DFT results

optB88-vdW run on Au7Cu2In2 in Immm (remark: doubtful: it includes the strain energy of another functional's geometry) finished: E_f = -0.03 eV per atom
GGA-PBEsol run on Ag2 Al8 Ni3 Rh3 in P4/mmm finished: V/N = 13.3 Å³ per atom
HSE run on La2Fe2CoPtB4 in C222, +1.5% uniaxial strain along [001] finished: calculated band gap = 0.00 eV
r²SCAN run on Mn2IrRh2PtAl2 in P-4m2, P-4m2 order with 33% unlike pairs finished: V/N = 13.8 Å³ per atom
HSE run on Bi1 Ca1 Cs1 in P4/nmm, at 3 GPa finished: unit-cell edge length a = 5.289 Å, c-axis lattice parameter = 8.594 Å, mass per unit volume = 5.276 g/cc, average nearest-neighbor distance = 3.347 Å, mean distance between the calcium site and the 4 closest atoms = 3.159 Å
rVV10 run on Ga4 S1 Se1 Te2 in R3m finished: V/N = 27.7 Å³ per atom
MACE-MPA-0 (machine-learned potential) run on Cd1 Li1 Yb1 in P6̄m2 finished: V/N = 25.6 Å³ per atom
r²SCAN+D3(BJ) run on C₂₀H₁₄N₂S₆ in P2₁/c, at 3 GPa finished: longest H bond length in the first coordination shell = 1.086 Å, volumetric change = -12.69 %
GGA-PBEsol run on Rb2CsNbO4 in I-42m finished: E_f = -2.20 eV per atom
mBEEF run on Ag1 In1 Sn1 in C2/m, +1% uniaxial strain along [001] finished: electronic density of states near the Fermi level (within about 0.2 eV) = 0.445 states/eV per atom
HSE run on Sn in Cmcm, -3% biaxial strain in the (001) plane finished: V/N = 36.4 Å³ per atom; vs measured: unstrained Sn (I41/amd): volume 27.06 Å³/atom (298 K, diffraction)
PET-MAD-S 1.6 (machine-learned potential) run on Nb₂SC MAX phase finished: E_f = -0.99 eV per atom
TM run on ZrW2AlC2 in P63/mmc (remark: doubtful: the average over energy may be far from the value at the Fermi level itself, and can even change the other way) finished: electronic density of states near the Fermi level (within about 0.4 eV) = 0.444 states/eV per atom
HISS run on MnRh2Pt6 in C2/m, on the lattice of MnRh2Ni6 finished: electronic density of states near the Fermi level (within about 0.2 eV) = 0.478 states/eV per atom, spin polarization around the Fermi energy = 16.43 %, maximum spin magnetic moment on a single atom = 3.940 Bohr magnetons
HSE run on Ta1 Tl2 Zn1 in P4/mmm finished: calculated band gap = 0.00 eV
GGA-PBEsol run on Fe3 Ru1 Ti4 in I4/mmm, at 6 GPa finished: V/N = 12.5 Å³ per atom
LDA run on Ba2 Cu1 In4 Ir1 in Amm2 finished: calculated band gap = 0.00 eV
r²SCAN+D3(BJ) run on Al2 As1 In3 Sb4 in Imm2 finished: E_f = -0.24 eV per atom
SOGGA run on Al3 Cu3 Pt1 in R3m finished: V/N = 13.4 Å³ per atom
BEEF-vdW run on As4 Bi1 Ga1 In4 in R3m (remark: doubtful: it includes the strain energy of another functional's geometry) finished: E_f = -0.15 eV per atom
optB88-vdW run on Ag1 Pd1 in P2₁/m finished: electronic density of states near the Fermi level (within about 0.2 eV) = 0.448 states/eV per atom, avg. Fermi velocity vF = 5.795 10⁵ m/s
MACE-MPA-0 (machine-learned potential) run on Ag4Co3IrTe8 in R-3m, -1% biaxial strain in the (0001) plane finished: V/N = 25.2 Å³ per atom
DD-r²SCANH run on Cr1 Fr1 Se2 in R3̄m finished: maximum spin magnetic moment on a single atom = 3.233 Bohr magnetons
OFR2 run on Cu1 In1 La1 in P6₃/mmc, on the lattice of LaZnIn finished: electronic density of states near the Fermi level (within about 0.2 eV) = 1.029 states/eV per atom
vdW-DF3-opt2 run on ThSi2-type YSi₂, +1% biaxial strain in the (110) plane finished: electronic density of states near the Fermi level (within about 0.2 eV) = 0.369 states/eV per atom, strain-induced change in total energy = 2.132 meV per atom, avg. in-plane stress (+ = tension) = 1.821 GPa
PET-MAD-S 1.6 (machine-learned potential) run on Nb2 Si6 Ta1 in I2₁2₁2₁, I212121 order with 67% unlike pairs finished: E_f = -0.51 eV per atom
MACE-MPA-0 (machine-learned potential) run on Co1 Pt5 Zn4 in P4/mmm finished: C44 = 82.06 GPa, VRH Poisson's ratio = 0.329, longitudinal acoustic velocity (polycrystalline average) = 4.357 km/s, polycrystalline shear wave velocity = 2.199 km/s, ΘD (elastic) = 302.2 K
vdW-DF-cx run on Cr1 P4 V3 in Pm, -2% biaxial strain in the (001) plane (remark: doubtful: the average over energy may be far from the value at the Fermi level itself, and can even change the other way) finished: electronic density of states near the Fermi level (within about 0.2 eV) = 0.540 states/eV per atom
LDA run on Ca1 In1 Sn4 in Immm finished: reflectance (589 nm) = 75.56 %, n(589 nm) = 2.095, Im(ñ) at 589 nm = 4.971, n(193 nm) = 0.390, Im(ñ) at 193 nm = 1.992
HSE run on Hg2 Mg2 S1 Se3 in R3m finished: calculated band gap = 0.94 eV
r²SCAN+D3(BJ) run on LiH₄PCO₃ in P2₁/c, -2.4% uniaxial strain along [010] finished: effective mass of electrons = 0.60 m_0
MVS run on Li3 Mg1 in Pm3̄m finished: electronic density of states near the Fermi level (within about 0.2 eV) = 0.408 states/eV per atom